First-principles data

formula & space group & method & cell volume per atom [Å³/atom] & lab value \\
\hline
PbF2 & Fm-3m & PBE & 18.2 & volume = 17.38 Å³/atom (diffraction) \\